First-principles data

Crystal, Symmetry, System, expt., Functional, Remark, Result
ZnMgO2, #141, -1.5% biaxial strain in the (001) plane, -, r2SCAN, -, volume 9.4 Å³/atom
TiTaC, #59, -, -, SCAN+rVV10, doubtful: it includes the strain energy of another functional's geometry, formation energy -0.64 eV/atom
SnZrS2Se2, #6, -, -, BEEF-vdW, -, volume 27.9 Å³/atom
ZrHfPb2O6, #1, at 6 GPa, -, HISS, -, volume 13.7 Å³/atom
rock-salt InSb, Fm-3m, -, InSb (F-43m): volume = 33.85 Å³/atom (diffraction), HSE06, -, volume 28.0 Å³/atom
Ca2Au3Si, R-3m, -, -, r2SCAN, -, formation energy -0.61 eV/atom
KAlSe2, I4/mcm, -, -, r2SCAN, without LO-TO splitting, highest zone-center phonon 410 cm-1
K4Pt2Se3S, C2, -, -, r2SCAN+SOC, -, formation energy -1.07 eV/atom
Sr2Ga2Al2TeS7, Cm, +2.4% uniaxial strain along [100], -, PET-OMAD-S (machine-learned potential), -, volume 24.2 Å³/atom
NbFeP, F-43m, on the lattice of NbFeAs, -, TASK, -, magnetic moment 0.00 μB/atom
AlCoRu, #63, "+1.6% biaxial strain in the (001) plane, other dimensions held", -, PBEsol, -, magnetic moment 0.67 μB/atom
Ba2PSbO6, #225, -, -, r2SCAN, -, electron effective mass 0.39 m_e